First-principles data

Within DD-RSH-CAM, LaAlF6 (space group Fm-3m) is found to have a calculated Eg of 14.11 eV. Measurements on Mn2O3 (Pbca) find an ordered moment of 3.1 μB (for Mn, 2 K, neutron powder diffraction). δ-manganese(III) oxide was studied in AM05, where its density of electronic states g(E) within roughly 0.2 eV on either side of the Fermi level equals 0.409 states/eV per atom, its spin polarization near the Fermi level equals 49.36 % and its maximum local spin moment equals 4.244 μ_B. Co4Pd (space group I4/m, No. 87) was studied in GGA-PBEsol, where its V/N equals 11.3 Å3/atom. Within LAK, FeRuNaP2 (space group C2, No. 5) is found to have a density of electronic states g(E) within roughly 0.4 eV on either side of the Fermi level of 0.492 states/eV per atom. Within r²SCAN, Cu2NaKTeSe (space group P-3m1, No. 164) is found to have a calculated Eg of 0.16 eV. Within HSE06, CuKRb2Cs2Sb2 (space group R-3m, No. 166) (+2% biaxial strain in the (10-10) plane, other dimensions held) is found to have a calculated minimum vertical band gap of 1.260 eV, an elastic strain energy of 3.413 meV per atom and an average in-plane stress (tensile positive) of 0.647 GPa. Within r²SCAN, Sn2MgAs2 (space group R-3m, No. 166) is found to have a bulk modulus K of 51 GPa. GaZnMn2 (space group I4/mmm, No. 139) was studied in r²SCAN (remark: doubtful: it includes the strain energy of another functional's geometry), where its formation energy per atom equals 0.02 eV per atom. Within LDA, InPd3Ag3Sb (space group Imm2, No. 44) (+2.4% biaxial strain in the (010) plane) is found to have a density of electronic states g(E) within roughly 0.2 eV on either side of the Fermi level of 0.392 states/eV per atom. Within SevenNet-0 (machine-learned potential), FeBa2F6 (space group I4/mmm, No. 139) (remark: without LO-TO splitting) is found to have a top zone-centre optical mode of 432 cm⁻¹. Within rVV10, TiRh2Al (space group Fm-3m) (on the lattice of TiCo2Al) is found to have a bulk modulus K of 355 GPa. Within MGGAC, Ga2Mn2Si (space group P-3m1, No. 164) (-3% biaxial strain in the (0001) plane) is found to have a density of electronic states g(E) within roughly 0.2 eV on either side of the Fermi level of 0.408 states/eV per atom, a spin polarization near the Fermi level of -24.21 % and a maximum local spin moment of 2.407 μ_B. Within WC, SiN (silicon mononitride) (space group Pnnm, No. 58) is found to have a V/N of 12.6 Å3/atom. Within HSE06, AgLiSc2S4 (space group Ima2, No. 46) is found to have a calculated minimum vertical band gap of 1.834 eV and an orientationally averaged effective hole mass (harmonic average) of 0.673 m₀. Within MACE-MPA-0 (machine-learned potential), NbTaLa2O8 (space group P2, No. 3) (remark: without LO-TO splitting) is found to have a top zone-centre optical mode of 745 cm⁻¹. In the lab, unstrained C2H4O2SSe (Pc) shows a volume of 11.87 Å³/atom (173 K, diffraction). Within HSE06+D3, C2H4O2SSe (space group Pc, No. 7) (-2% uniaxial strain along [010]) is found to have a V/N of 11.9 Å3/atom. MnPdP (space group P-62m) (spins parallel) was studied in LDA, where its density of electronic states g(E) within roughly 0.2 eV on either side of the Fermi level equals 0.648 states/eV per atom, its spin polarization near the Fermi level equals -59.17 % and its maximum local spin moment equals 2.440 μ_B. As measured, unstrained CdUO4 (Cmmm) has a volume of 14.09 Å³/atom (diffraction). Within SCAN, beta-CdUO4 (+1.6% uniaxial strain along [001]) is found to have a V/N of 14.2 Å3/atom. Within HSE06, Ag2CaSrAsP (space group P-3m1, No. 164) (+3% biaxial strain in the (0001) plane, other dimensions held) is found to have a calculated minimum vertical band gap of 0.363 eV, an elastic strain energy of 22.29 meV per atom and an average in-plane stress (tensile positive) of 4.851 GPa. Within GGA-PBEsol, SrN6 (space group P21/m, No. 11) (+1.5% uniaxial strain along [100]) is found to have a V/N of 14.1 Å3/atom. Measurements on C5H8F4N2O (C2/c) find a volume of 9.04 Å³/atom (93 K, diffraction). C5H8F4N2O (space group C2/c, No. 15) was studied in r2SCAN+rVV10, where its V/N equals 8.4 Å3/atom. Within DD-RSH-CAM, F (fluorine) (space group R-3m, No. 166) is found to have a calculated Eg of 14.15 eV. Within OFR2, Al4AgNiCo2 (space group Pmm2, No. 25) (on the lattice of Co2NiCuAl4) is found to have a calculated Eg of 0.00 eV. V2Sc (space group P6/mmm, No. 191) (+3% biaxial strain in the (0001) plane) was studied in HSE06, where its calculated Eg equals 0.00 eV.